Simulation summary

Compound, Space group, Case, Theory, Remark, Result, experiment
ordered Ba0.5Sr0.5HfO3, P4/mmm, "P4/mmm ordering, 67% unlike pairs", r2SCAN meta-GGA, -, a-axis lattice constant 4.135 angstrom; c-axis lattice parameter 8.266 angstrom; ρ_calc 7.963 g cm⁻³; average nearest-neighbor distance 2.237 angstrom, -
SrTaP2Cl, Ima2, +3.6% (001) biaxial strain, GGA-PBEsol, -, a-axis lattice constant 10.10 angstrom; length of lattice vector b 7.190 angstrom; c-axis lattice parameter 6.388 angstrom; ρ_calc 5.238 g cm⁻³; average nearest-neighbor distance 2.530 angstrom; minimum distance from Sr to its nearest neighbors 2.964 angstrom, -
Sc4AlBN6, P3m1, -, r2SCAN meta-GGA, -, a-axis lattice constant 3.359 angstrom; c-axis lattice parameter 15.30 angstrom; ρ_calc 3.350 g cm⁻³; average nearest-neighbor distance 1.905 angstrom, -
CaCo2SnO6, R32, at 3 GPa, GGA-PBEsol, -, a-axis lattice constant 5.245 angstrom; c-axis lattice parameter 12.15 angstrom; ρ_calc 6.412 g cm⁻³; average nearest-neighbor distance 1.932 angstrom; minimum distance from Sn to its nearest neighbors 2.065 angstrom; first-shell Sn bond distance (max.) 2.065 angstrom, -
γ-Ge3N4, Fd-3m, -, GGA-PBE, -, a-axis lattice constant 8.314 angstrom; ρ_calc 6.332 g cm⁻³; average nearest-neighbor distance 1.945 angstrom, "a = 8.213 Å (γ, spinel), density = 6.57 g/cm³ (γ, spinel)"
ordered K0.5Na1.5CrF6, P-4m2, -, PBE+U, -, a-axis lattice constant 5.753 angstrom; c-axis lattice parameter 7.757 angstrom, -
Li2Ti2MnO7, P21/m, -, PBE+U, -, a-axis lattice constant 7.490 angstrom; length of lattice vector b 3.775 angstrom; c-axis lattice parameter 9.321 angstrom; angle β between the conventional lattice vectors a and c 96.40 degrees, -
B4NPAs2, Pmm2, pressure: 4.5 GPa, PBE+D3(BJ), "doubtful: the k-mesh, or the interpolation on it, may be too coarse", a-axis lattice constant 3.101 angstrom; c-axis lattice parameter 5.436 angstrom; minimum distance from P to its nearest neighbors 1.755 angstrom; first-shell P bond distance (max.) 1.768 angstrom, -
Ta5TiC6, Cmmm, -, GGA-PBEsol, -, a-axis lattice constant 4.422 angstrom; c-axis lattice parameter 4.423 angstrom; ρ_calc 13.14 g cm⁻³; average nearest-neighbor distance 2.191 angstrom, -
Nd9Mo4Fe, P63/mmc, -, GGA-PBE, -, a-axis lattice constant 9.785 angstrom; c-axis lattice parameter 8.855 angstrom, -
HfTiN, Cmmm, -, GGA-PBE, -, a-axis lattice constant 7.036 angstrom; length of lattice vector b 7.544 angstrom; c-axis lattice parameter 3.152 angstrom; ρ_calc 9.543 g cm⁻³; average nearest-neighbor distance 2.140 angstrom; minimum distance from N to its nearest neighbors 2.108 angstrom, -
MgCdCu2O4, Pm, Pm order with 46% unlike pairs, GGA-PBEsol, -, a-axis lattice constant 4.886 angstrom; length of lattice vector b 3.370 angstrom; c-axis lattice parameter 5.959 angstrom; ρ_calc 5.548 g cm⁻³; average nearest-neighbor distance 1.975 angstrom, -
Au2CuIn3Sn6, P3m1, +0.8% (0001) biaxial strain, GGA-PBEsol, -, a-axis lattice constant 4.402 angstrom; c-axis lattice parameter 17.61 angstrom; ρ_calc 8.507 g cm⁻³; average nearest-neighbor distance 2.823 angstrom; minimum distance from In to its nearest neighbors 2.687 angstrom; first-shell In bond distance (max.) 3.308 angstrom, -
PrOCl, P4/nmm, +1.5% biaxial strain in the (001) plane, DFT-LDA, -, a-axis lattice constant 3.976 angstrom; c-axis lattice parameter 6.574 angstrom; ρ_calc 6.148 g cm⁻³; average nearest-neighbor distance 2.529 angstrom; minimum distance from O to its nearest neighbors 2.302 angstrom; first-shell O bond distance (max.) 2.302 angstrom, "unstrained PrOCl (P4/nmm): a = 4.053, c = 6.799 Å"
Fe4N, Pm-3m, in the ferromagnetic phase, GGA-PBEsol, -, a-axis lattice constant 3.700 angstrom; ρ_calc 7.781 g cm⁻³; average nearest-neighbor distance 2.003 angstrom, "Fe4N (E2_1 cubic, Pm-3m): density = 7212 kg/m³; Fe4N (ordered fcc, Pm-3m): a = 3.791 Å"
TaNbV, Imma, -2.25% (001) biaxial strain, GGA-PBE, -, a-axis lattice constant 5.080 angstrom; length of lattice vector b 5.186 angstrom; c-axis lattice parameter 7.543 angstrom; ρ_calc 10.86 g cm⁻³; average nearest-neighbor distance 2.712 angstrom; minimum distance from V to its nearest neighbors 2.540 angstrom, -